Calculated properties

1. monoclinic BeZn2STeSe (space group No. 5): r2SCAN meta-GGA electron effective mass 0.21 m_e
2. tetragonal Ta8Ge3C (space group No. 89): DFT (PBEsol) ΔEf -0.24 eV/atom
3. Zr2VFe3 (space group R-3m): DFT (PBEsol) (remark: without LO-TO splitting) highest Γ-point phonon frequency 328 1/cm
4. monoclinic MnHgCl2 (space group No. 12): DFT (PBEsol) a-axis lattice constant 6.152 Å, length of lattice vector b 3.569 Å, density ρ 5.308 g/cm^3, mean distance to the closest neighbouring atom 2.757 Å, lattice angle β of the conventional cell 102.5 degrees, minimum first-shell distance around Mn 2.490 Å
5. HfZr3Br8 (space group R3m), on the lattice of HfZr3Cl8: SevenNet-0+D3(BJ) (machine-learned potential) (remark: without LO-TO splitting) highest Γ-point phonon frequency 247 1/cm
6. tetragonal Ni3Pd (space group No. 139): r2SCAN meta-GGA density ρ 9.991 g/cm^3, mean distance to the closest neighbouring atom 2.550 Å, a-axis lattice constant 3.610 Å, c-axis length 7.204 Å, ⟨d⟩ from the Ni site to its 12 NNs 2.551 Å
7. orthorhombic Ag4Al3 (space group No. 71), (001) plane strained biaxially by +2%, remaining dimensions unchanged: PET-MAD-S 1.6 (machine-learned potential) (remark: without LO-TO splitting) highest Γ-point phonon frequency 257 1/cm
8. rhombohedral CdTiO3 (space group No. 161): r2SCAN meta-GGA (remark: without LO-TO splitting) highest Γ-point phonon frequency 791 1/cm; vs measured: CdTiO3 (R-3): highest zone-centre phonon = 694 cm⁻¹ (powder, Raman spectroscopy)
9. V4Mo3 (space group R-3m): WC N(E) within ~0.2 eV of EF 0.872 states/eV per atom
10. orthorhombic SrSnO3 (space group No. 74), under +2.25% shear between [010] and [100]: r2SCAN meta-GGA (remark: without LO-TO splitting) highest Γ-point phonon frequency 763 1/cm
11. CsCl-type RhIn (space group Pm-3m), -1.6% biaxial strain in the (110) plane: r2SCAN meta-GGA density ρ 11.17 g/cm^3, mean distance to the closest neighbouring atom 2.730 Å, minimum first-shell distance around Rh 2.730 Å, maximum distance from Rh to its first-shell neighbors 2.790 Å, lattice strain perpendicular to the (110) planes 1.594 %
12. ScAl3Ga2N6 (space group P3m1): DFT (PBEsol) harmonic mean of the directional hole effective masses 0.726 m_e, Hill-averaged shear modulus GH 86.89 GPa, modulus of elasticity (Hill average) 225.2 GPa, elastic tensor component C11 327.0 GPa, elastic tensor component C12 122.8 GPa
13. rhombohedral SrGa2H6 (space group No. 160): HSE06+D3(BJ) (remark: doubtful) harmonic mean of the directional hole effective masses 0.957 m_e
14. rhombohedral ordered Sn0.125Ge0.875 (space group No. 146): r2SCAN meta-GGA a-axis lattice constant 10.13 Å, c-axis length 6.045 Å, density ρ 5.818 g/cm^3, mean distance to the closest neighbouring atom 2.479 Å
15. rock-salt TlBr (space group No. 225): DFT-LDA (remark: without LO-TO splitting) highest Γ-point phonon frequency 68 1/cm; vs measured: TlBr (Pm-3m): zone-centre TO phonon = 43 cm⁻¹ (table mostly at 300 K)
16. paratellurite (TeO2), +2.4% strain along the [100] axis, no transverse cell relaxation: r2SCAN meta-GGA min. optical phonon freq. at Γ (imag. as negative) 57.39 1/cm, average electronic part of the relative permittivity 4.923, direction-averaged n(0) 2.219; vs measured: unstrained TeO2 (P41212): refractive index = 2.26 (at 633 nm); unstrained TeO2 (alpha, tetragonal paratellurite, P41212): electronic permittivity = 5.38 (single crystal, along c, 300 K, FT-IR reflectance)